Calculated properties

trigonal CsAgPbF₆ in P312, neutral v_{F} center, supercell size: 27 atoms / DD-r2SCANH / computed largest energy gap near the Fermi level 5.802 eV / computed ε(lowest unoccupied) − ε(highest occupied) 5.802 eV / total spin magnetic moment of the cell 1 μB / maximum local spin moment 0.710 μB
monoclinic Ta₄W₄Mo₃(110) slab in C2/m, 8.9 Å thick / HSE06 / computed band gap 0.00 eV
R-phase BiFeO₃, Be_{Fe} center, substituted fraction x = 1/8 / r2SCAN / ΔE_sub -0.49 eV
rhombohedral Sc₃CrS₆ in R-3 / r2SCAN / ΔHf -1.89 eV/atom
hexagonal Ti₄AuInC₂(11-20) slab in P-6m2, 7.7 Å thick / HSE03 / workfunction 3.47 eV
tetragonal Cs₄TeHI in I4mm, neutral v_{Cs} center (next to 2 H), supercell size: 35 atoms, reference: pure elements / r2SCAN / defect formation energy 2.58 eV
cubic Ti₅Ni₃ in Im-3m / HSE06 / ΔHf -0.11 eV/atom
tetragonal NbRh₂Al₃(110) slab in P4/mmm, 10.4 Å thick / PBEsol / specific surface energy 2.11 J/m^2
monoclinic GaTe / r2SCAN+D3(BJ) / average volume per atom 30.4 A^3/atom [expt.: volume = 29.94 Å³/atom (diffraction)]
triclinic ordered InGa₀.₅Al₀.₅O₃ in P1, neutral v_{O} center (site 2 of 6), supercell size: 30 atoms / r2SCAN / maximum host-atom displacement 0.855 angstrom
rhombohedral Ag₅Al₃ in R3m / OFR2 (remark: doubtful) / DOS near EF (about ±0.4 eV) 0.281 states/eV per atom
monoclinic ordered TaWSe₃.₅Te₀.₅ in Pm / r2SCAN (remark: doubtful: it includes the strain energy of another functional's geometry) / ΔHf -0.68 eV/atom
monoclinic BaAu₁₁Zn in C2/m / BEEF-vdW (remark: doubtful: it includes the strain energy of another functional's geometry) / ΔHf -0.22 eV/atom
orthorhombic ordered GaP₀.₁₂₅As₀.₈₇₅ in Pmm2 / r2SCAN / computed largest energy gap near the Fermi level 1.075 eV / computed ε(lowest unoccupied) − ε(highest occupied) 1.075 eV
Ti4N5 in I4/m, (100) surface, 13.2 Å film / PBEsol / specific surface energy 1.63 J/m^2
TaW2Mo in Imm2, (010) surface, 6.7 Å film / r2SCAN / specific surface energy 3.36 J/m^2
Ir5AuZn6 in Immm, neutral Ir vacancy (site 1 of 3), 24-atom cell, from the pure elements / SevenNet-l3i5 (machine-learned potential) / defect formation energy -0.02 eV
Pt4NiCu4 in I4/mmm, (001) surface, 3.7 Å film / EAM (force field) / specific surface energy 2.46 J/m^2
6R-TaS₂, Ge_{Ta} center (site 2 of 2), substituted fraction x = 1/8 / r2SCAN+D3(BJ) / a 3.374 angstrom / lattice constant c 35.91 angstrom / average distance from the impurity site to the 6 nearest atoms 2.614 angstrom / lattice volume change on a per-atom basis 2.340 %
orthorhombic ZrCrMo₅P₄ in Amm2 / SevenNet-l3i5 (machine-learned potential) / shear sound speed (polycrystalline) 2.933 km/s / Debye temperature (elastic) 400.5 K
rock-salt NdP / PBEsol / a 5.776 angstrom / density ρ 6.041 g cm⁻³ / average distance from each atom to its closest neighbor 2.888 angstrom / minimum atomic pair distance r_min 2.888 angstrom [expt.: a = 5.84 Å (rock salt), density = 5.94 g/cm³ (X-ray)]
monoclinic RbHgSbSe₃(001) slab in P2₁/c, 4.2 Å thick / HISS / computed band gap 2.08 eV [expt.: bulk RbHgSbSe3 (P21/c): optical gap = 1.7 eV (roughly, at an unstated temperature, by diffuse reflectance)]
orthorhombic W₃CrB₄(010) slab in Imm2, 7.7 Å thick / PBEsol / DOS near EF (about ±0.2 eV) 0.639 states/eV per atom / spin polarisation near the Fermi level 2.07 % / maximum local spin moment 0.958 μB
Pd3Nb6S16Br2 in Cm, close pair / PET-OMat-S (machine-learned potential) (remark: doubtful: it includes the strain energy of another functional's geometry) / binding energy Eb of the defect pair (negative for attraction) -0.119 eV